Simulation summary

At the CAM-B3LYP level, substitutional Sc on the Mg site in rocksaline MgMoN2 (on 1 of 8 sublattice sites) (remark: doubtful) shows a computed largest energy gap near the Fermi level of 1.394 eV, a total spin magnetic moment of the cell of 0.500 μ_B and a highest spin moment of any atom of 0.115 μ_B.

According to RS-DDH, a neutral O interstitial in MnWO4 (Cmcm) (36-atom cell) (remark: not the ground state) has a computed largest energy gap near the Fermi level of 2.648 eV, a computed highest occupied to lowest unoccupied eigenvalue gap of 2.648 eV, a total spin magnetic moment of the cell of 28 μ_B and a highest spin moment of any atom of 4.384 μ_B.

According to SCAN0, Pb substituting for Bi in TlCu2BiCl6 (R-3) (1 in 4) has a computed largest energy gap near the Fermi level of 2.951 eV, a total spin magnetic moment of the cell of 1 μ_B and a highest spin moment of any atom of 0.106 μ_B.

According to HSE06+D3(BJ), substitutional Al on the B site (site 1 of 2) in boron disulfide (No. 14) (on 1 of 16 sublattice sites) (remark: doubtful: the cell isn't fully relaxed) has a computed largest energy gap near the Fermi level of 2.982 eV and a computed highest occupied to lowest unoccupied eigenvalue gap of 2.982 eV.

In the lab, undoped AgAlS2 (I-42d) shows a band gap of 3.13 eV (single crystal, room-temperature gap). According to vdW-DF2, substitutional Na on the Al site in chalcopyrite silver aluminium sulfide (No. 122) (6.25% Na doping) has a computed largest energy gap near the Fermi level of 1.586 eV and a computed highest occupied to lowest unoccupied eigenvalue gap of 0.000 eV.

At the HSE06 level, Ag4TeO4S (No. 198) shows a computed largest energy gap near the Fermi level of 1.626 eV and a computed highest occupied to lowest unoccupied eigenvalue gap of 1.626 eV.

At the DSH level, substitutional P on the S site (3-fold site) in NaH2S2O4 (No. 5) (on 1 of 8 sublattice sites) (remark: doubtful) shows a computed largest energy gap near the Fermi level of 3.893 eV.

At the HSE06 level, MnAt2 (No. 12) shows a computed largest energy gap near the Fermi level of 2.765 eV, a computed highest occupied to lowest unoccupied eigenvalue gap of 2.765 eV and a highest spin moment of any atom of 4.703 μ_B.